[PBE+D3(BJ)] indium metaphosphate in Cc, no. 9, +0.8% (001) biaxial strain: theoretical band gap = 4.22 eV [experiment: unstrained InP3O9 (phase not stated): band gap 5.6 eV]
[GLLB-SC] hafnium titanate in Pmmm, no. 47, +6.75% [100]/[010] shear strain: theoretical band gap = 3.75 eV [experiment: HfTiO4 (orthorhombic, Pbcn): optical gap 3.42 eV (nanostructure, nanocrystalline sputtered film, allowed indirect transition, optical transmission)]
[DFT (PBEsol)] Zn3SiGe2N6 in C2/m, no. 12: theoretical band gap = 1.06 eV
[mBJ] ZnMgO2 in P3m1, no. 156, +3% (0001) biaxial strain: theoretical band gap = 3.44 eV [experiment: Mg0.5Zn0.5O (alloy): band gap 4.5 eV (film, metastable solid solution)]
[HSE06@PBE] AlGa2PSb2 in Imm2, no. 44: theoretical band gap = 0.72 eV
[MS2] AlCuNBr in R3m, no. 160, at the lattice parameters of CuAlNCl: theoretical band gap = 0.00 eV
[HSE06@PBE] α-lanthanum metaborate, -1.2% (001) biaxial strain: theoretical band gap = 8.05 eV
[DFT (PBE)] PtCo2RuSi8 in P4/mmm, no. 123: theoretical band gap = 0.00 eV
[DFT (PBE)] Cd2Mg2SiGeO8 in Imm2, no. 44: theoretical band gap = 1.82 eV
[GW (G₀W₀@PBE)] SnSi2GeO8 in P-1: theoretical band gap = 4.82 eV
[HSE06@PBE] CdMgSSe in R3m, no. 160: theoretical band gap = 2.61 eV
[DFT (PBEsol)] Ta3Hf in Cmmm, no. 65: theoretical band gap = 0.00 eV
[DFT (PBEsol)] scandium aluminate in R3c, no. 161, +2.4% [11-20] uniaxial strain: theoretical band gap = 4.53 eV
[DFT-LDA] ZnPbO2 in P4mm, no. 99, under uniaxial strain of +2.4% in the [110] direction, other dimensions fixed: theoretical band gap = 1.53 eV
[r2SCAN meta-GGA] HfTiZr2O8 in P-1, +1.5% biaxial strain in the (001) plane: theoretical band gap = 2.88 eV
[r2SCAN meta-GGA] Ca3AsTaO7 in I4mm, no. 107: theoretical band gap = 0.00 eV
[GW (G₀W₀@PBE)] zinc-blende BeSe in F-43m: theoretical band gap = 3.82 eV [experiment: band gap 4.2 eV]
[HSE03] indium nitride in P-6m2, no. 187, 3 GPa: theoretical band gap = 0.00 eV [experiment: InN (P63mc) at ambient pressure: band gap 0.7 eV (photoluminescence)]
[r2SCAN meta-GGA] Cu3NiPt in R3m, no. 160, +3% (0001) biaxial strain: theoretical band gap = 0.00 eV
[PW91+SOC] Ga3SbBi2 in P3m1, no. 156: theoretical band gap = 0.00 eV
[r2SCAN meta-GGA] cubic BTO, -1.2% (001) biaxial strain: theoretical band gap = 2.18 eV [experiment: unstrained BaTiO3 (Pm-3m): band gap 3.41 eV (thermal gap from high-temperature equilibrium conductivity (above 600 C), conductivity minimum vs PO2)]
[HSE06 hybrid DFT] Ba2HfRuO6 in Fm-3m, +1.5% uniaxial strain along [001]: theoretical band gap = 0.00 eV
[DFT (PBE)] niobium(V) oxide in I4/mmm, no. 139: theoretical band gap = 1.08 eV [experiment: Nb2O5 (phase not stated): band gap 3.4 eV (approximate)]
[GFN1-xTB (tight binding)] WMoS4 in R3m, +3% biaxial strain in the (0001) plane, other dimensions held (remark: doubtful: it relaxed to a cell whose proportions differ from the given one's by over 8%): theoretical band gap = 0.41 eV [experiment: Mo0.5W0.5S2 (R3m): optical gap 1.87 eV (nanostructure, 1 layer, 295 K, reflectance contrast)]
[WC] FeB2 in P6/mmm, +2.4% uniaxial strain along [0001]: theoretical band gap = 0.00 eV
[HSE06@PBE] ZnCs3Br5 in I4/mcm, no. 140, -3% (001) biaxial strain: theoretical band gap = 4.95 eV
[GW (G₀W₀@PBE)] AlSc3N4 in P-43m, no. 215: theoretical band gap = 3.50 eV
[DFT (PBE)] K6S2HCl in C2: theoretical band gap = 2.16 eV
[DFT-LDA] Hf2ZrSr3O9 in P4/mmm, no. 123: theoretical band gap = 3.38 eV
[SCAN] IrLaSi3 in I4mm, no. 107, -2.25% (110) biaxial strain: theoretical band gap = 0.00 eV [experiment: unstrained IrLaSi3 (I4mm): band gap 0 eV (a metal, no gap)]
[DFT-LDA] In2B3N5 in Fmm2, no. 42, 0.5 GPa: theoretical band gap = 1.72 eV
[HSE06@PBE] AlGa2N3 in P3m1, no. 156, P3m1 site ordering, fraction of unlike pairs = 33%: theoretical band gap = 3.52 eV [experiment: AlGa2N3 (alloy, P63mc): band gap 4.09 eV (film, photoluminescence peak)]